{"compound": "NbK3Te3Se", "space_group": "No. 62", "method": "r²SCAN+rVV10", "volume per atom [Å³ per atom]": 37}
{"compound": "V3Sc2K3O12", "space_group": "No. 15", "method": "DFT-r2SCAN", "volume per atom [Å³ per atom]": 15}
{"compound": "TaTlS3", "space_group": "No. 62", "method": "DFT-r2SCAN", "conduction-band effective mass [m0]": 0.89}
{"compound": "HfIrSi", "space_group": "Pnma", "method": "DFT-r2SCAN", "ΔEf [eV per atom]": -1.2}
{"compound": "Cs6KAgO2", "space_group": "P-6m2", "method": "DFT-r2SCAN", "remark": "without LO-TO splitting", "top zone-centre optical mode [cm⁻¹]": 286}
{"compound": "YLi8", "space_group": "No. 139", "method": "DFT-r2SCAN", "volume per atom [Å³ per atom]": 23}
{"compound": "Ba(SCN)2", "space_group": "P-4m2", "method": "DFT-r2SCAN", "volume per atom [Å³ per atom]": 23, "measured": "Ba(SCN)2 (C2/c): volume 21.29 Å³/atom (diffraction)"}
{"compound": "manganous iodide", "space_group": "No. 122", "method": "r²SCAN+rVV10", "volume per atom [Å³ per atom]": 38}
{"compound": "Pd3Ca", "space_group": "No. 221", "method": "DFT-PBEsol", "mass per unit volume [g/cc]": 9.00, "D(EF) [per eV per atom]": 0.87}
{"compound": "AgYTe2", "space_group": "No. 156", "method": "r²SCAN+rVV10", "mass per unit volume [g/cc]": 5.99, "E_compound − E_competing phases [meV/atom]": 31, "E_coh [eV per atom]": 4.18, "measured": "density 6.6 g/cm³ (trigonal, CuScS2 type, X-ray)"}
{"compound": "LiOsAs", "space_group": "P4/nmm", "method": "DFT-r2SCAN", "magnetic moment [μB per atom]": 0.0}
{"compound": "LiKPo", "space_group": "No. 129", "method": "r²SCAN+rVV10", "ΔEf [eV per atom]": -1.1}
{"compound": "Si3Cl4F4", "space_group": "P1", "method": "r²SCAN+rVV10 with independent particles and HSE06's gap, where absorption reaches 1 per μm", "remark": "by direct transitions alone, 0.03 eV above the indirect gap", "optical absorption edge taken at α = 1 μm⁻¹ [eV]": 2.90}
{"compound": "laitakarite (Bi4Se3)", "method": "DFT-r2SCAN", "electron m*_cond at n = 10²⁰ cm⁻³ and 300 K [m0]": 0.15, "inertial (conductivity) effective mass at room temperature with 10²⁰ holes/cm³ [m0]": 0.26, "two-signed thermopower at room temperature [μV/K]": 0, "Fermi surface complexity factor at room temperature for an electron concentration of 10²⁰ cm⁻³": 11.1, "Fermi surface complexity factor at room temperature for a hole concentration of 10²⁰ cm⁻³": 0.4}
{"compound": "thorium disulphide", "space_group": "No. 189", "method": "DFT-r2SCAN", "calculated energy gap [eV]": 0.8}
{"compound": "ZrO(OH)2·6H2O", "space_group": "Pm", "system": "no spin", "method": "r²SCAN+rVV10", "volume per atom [Å³ per atom]": 9}
{"compound": "AgPd2H2", "space_group": "No. 164", "method": "anisotropic Eliashberg theory in PBEsol", "Tc (aniso. Eliashberg) [K]": 0.5}
{"compound": "TaTiLaO6", "space_group": "No. 150", "method": "DD-r²SCANH with spin-orbit coupling", "DD-r2SCANH minimum direct gap minus fundamental gap [eV]": 0.00}
{"compound": "α-gallium sesquioxide", "method": "DFT-r2SCAN", "static relative permittivity": 14, "measured": "Ga2O3 (alpha, corundum, R-3c): static permittivity 12.14 (film, in the basal plane, 300 K, infrared ellipsometry with LST relation)"}
{"compound": "MnCo3O4", "space_group": "No. 139", "method": "r²SCAN+U", "ΔEf [eV per atom]": -1.4}
{"compound": "Bi2Tl3I9", "space_group": "No. 164", "method": "r²SCAN+rVV10, averaged at 300 K", "avg. mh* [m0]": 1.64}
{"compound": "monoclinic WCdSr2O6", "method": "DFT-r2SCAN", "r2SCAN electronic dielectric constant": 4.34}
{"compound": "TiH3", "space_group": "Pm-3n", "method": "DFT-r2SCAN", "ΔEf [eV per atom]": -0.2}
{"compound": "TaNa3Rb2O5", "space_group": "No. 15", "system": "temperature: 300", "method": "Boltzmann equation in PET-MAD, on a structure that the potential relaxed and DFT didn't", "relative coherence contribution to the lattice thermal conductivity at room temperature (BTE, machine-learned potential) [%]": 22, "proportion of heat-carrying phonon scattering due to 4-phonon interactions at room temperature (Peierls-Boltzmann equation, machine-learning force field) [%]": 11, "MFP below which phonons contribute 50% of κ_lat at room temperature (ML potential, BTE) [nm]": 7.6}
{"compound": "Sc2ON", "space_group": "No. 166", "method": "isotropic Eliashberg theory in PBEsol", "superconducting critical temperature Tc from the isotropic Eliashberg equations [K]": 0.2}
{"compound": "H4OGe2Br2", "space_group": "No. 156", "method": "r²SCAN+rVV10", "magnetic moment [μB per atom]": 0.0}
{"compound": "K2CdF4", "space_group": "I4/mmm", "method": "vdW-DF3-opt2", "volume per atom [Å³ per atom]": 18}
{"compound": "ordered ZnTe0.5Se0.5", "space_group": "No. 122", "method": "r²SCAN+rVV10", "magnetic moment [μB per atom]": 0.0}
{"compound": "AgPd5Se", "space_group": "No. 123", "method": "DFT-r2SCAN", "planar-surface αs [%]": 36, "localized surface plasmon resonance quality factor −ε1/ε2 at 633 nm": 0.34, "reflectivity at 633 nm [%]": 59, "daylight transmittance at a film thickness of 10 nm [%]": 26, "ΔR between polarizations at 633 nm [points]": 2, "imaginary part of the interband dielectric function averaged over 800–2500 nm": 42.2}
{"compound": "ZnY2O2Se2", "space_group": "No. 137", "system": "temperature: 300", "method": "Boltzmann equation in PET-MAD, on a structure that the potential relaxed and DFT didn't", "directionally averaged lattice contribution to the thermal conductivity at room temperature (MLFF + BTE) [W/(m K)]": 6.40, "MLIP-BTE lattice thermal conductivity κL in the best-conducting direction at room temperature [W/(m K)]": 8.54, "lowest directional lattice thermal conductivity at room temperature from the Boltzmann transport equation with a machine-learning interatomic potential [W/(m K)]": 2.11, "max/min LTC anisotropy at room temperature (MLIP-BTE)": 4.05, "MLIP-BTE average κ_lat at room temperature with no isotope scattering [W/(m K)]": 6.53, "avg. phonon linewidth/frequency (300 K, BTE, ML potential) [%]": 1.4}
{"compound": "ScPtZn", "space_group": "Pnma", "method": "DFT-r2SCAN", "magnetic moment [μB per atom]": 0.0}
{"compound": "Pb4Pt", "space_group": "No. 125", "method": "anisotropic Eliashberg theory in r²SCAN", "Tc (anisotropic Eliashberg, r2SCAN) [K]": 3.5, "measured": "superconducting temperature 2.8 K (tetragonal, related to C16)"}